Simulation summary

## Li2ZnSnTe4 (I-42m)
HSE06 results
calculated least direct gap: 1.39 eV

## chalcopyrite MgSnSb2
HSE06 results
calculated least direct gap: 1.03 eV

## SrBiO3 (P2_1/c)
HSE06 results
calculated least direct gap: 2.26 eV
density: 7.45 g/cm³
energy above competing phases: 11 meV/atom

## Ag2CdSiS4 (Pc)
HSE06 results
calculated least direct gap: 2.64 eV
experiment: Ag2CdSiS4 (Pmn21): band gap = 2.56 eV (powder, diffuse reflectance)

## tetragonal yttrium pyrogermanate
HSE06 results
calculated least direct gap: 5.83 eV

## ordered Mg0.25Hg0.75Te (P-43m)
HSE06 results
calculated least direct gap: 0.70 eV

## Mg2Mn3O8 (P63mc)
r2SCAN+U results
calculated least direct gap: 1.96 eV

## Mg2HgTe3 (Cc)
HSE06 results
calculated least direct gap: 2.01 eV
calculated band gap with spin-orbit coupling: 1.73 eV